First-principles data

TM run on sodium thallium silver telluride (NaTlAg2Te2) in P-3m1, No. 164 finished: E_f = -0.31 eV/atom
WC run on calcium yttrium copper silicide (CaYCuSi) in F-43m, No. 216 finished: density of states N(E) averaged over approximately EF ± 0.2 eV = 0.428 states/eV per atom, mean magnitude of the group velocity on the Fermi surface = 4.259 10⁵ m/s
r²SCAN run on intermetallic ScCdNi4 in F-43m, No. 216, uniaxially strained by +1% along [001] finished: mass density = 8.211 g/cc, ⟨dNN⟩ = 2.534 Å, shortest Ni–neighbor distance in the first coordination shell = 2.391 Å, longest Ni–X distance (X = first-shell neighbor) = 2.426 Å, avg. transverse strain εT = -0.318 %
PET-OMAD-S (machine-learned potential) run on InAl3N3As in Pm finished: volume per atom = 14.0 Å3/atom
r2SCAN+D3(BJ) run on BiP3S2Te4 in R3m, No. 160 (remark: without LO-TO splitting) finished: maximum zone-center phonon frequency (no LO-TO splitting) = 304 cm⁻¹
SevenNet-l3i5 (machine-learned potential) run on lanthanum scandium sulfide (LaScS2) in R-3m, No. 166 finished: bulk modulus K = 97 GPa
LDA run on AlB2-type niobium diboride finished: Debye characteristic temperature from elastic data = 901.8 K [observed: Debye temperature = 701 K]
SevenNet-0 (machine-learned potential) run on cerium scandium silicide (CeScSi) in I4/mmm, No. 139, under biaxial strain of -1% in the (001) plane finished: volume per atom = 23.5 Å3/atom [observed: unstrained CeScSi (I4/mmm): volume = 24.26 Å³/atom (diffraction)]
MS-B86bl run on CsY2TlSe4 in P-6m2, +1% uniaxial strain along [0001] finished: volume per atom = 31.8 Å3/atom
vdW-DF-C09 run on platinum gold antimonide (Pt6AuSb) in Fm-3m, No. 225 finished: volume per atom = 16.1 Å3/atom
r2SCAN+D3(BJ) run on In2Ga2S3Se in Cm, +1% biaxial strain in the (100) plane finished: unit-cell edge length a = 16.18 Å, cell parameter along the b axis = 3.796 Å, cell length c = 6.594 Å, mass density = 4.505 g/cc, ⟨dNN⟩ = 2.395 Å, shortest Ga–neighbor distance in the first coordination shell = 2.313 Å
PBEsol run on intermetallic HfNb2Mo3 in Cmmm, No. 65 (remark: without LO-TO splitting) finished: maximum zone-center phonon frequency (no LO-TO splitting) = 235 cm⁻¹
PBEsol+DMFT run on Co7Au in Fm-3m finished: largest paramagnetic-state d-shell local moment at long times = 1.132 Bohr magnetons, largest instantaneous d-electron local moment = 1.748 Bohr magnetons, quasiparticle mass renormalisation = 3.128
r2SCAN+D3(BJ)-ATM run on Ti4Bi2Sb5As in Amm2, +2.4% biaxial strain in the (010) plane finished: density of states N(E) averaged over approximately EF ± 0.4 eV = 0.404 states/eV per atom, strain energy = 13.79 meV atom⁻¹, mean in-plane stress (negative in compression) = 4.218 GPa
EAM (force field) run on intermetallic TaW3Mo4 in Pmmm, No. 47, under biaxial strain of +1.5% in the (100) plane (remark: without LO-TO splitting) finished: maximum zone-center phonon frequency (no LO-TO splitting) = 251 cm⁻¹
r²SCAN run on calcium oxide, uniaxially strained by -1.5% along [110] finished: volume per atom = 13.8 Å3/atom [observed: unstrained CaO (Fm-3m): volume = 13.97 Å³/atom (293 K, diffraction)]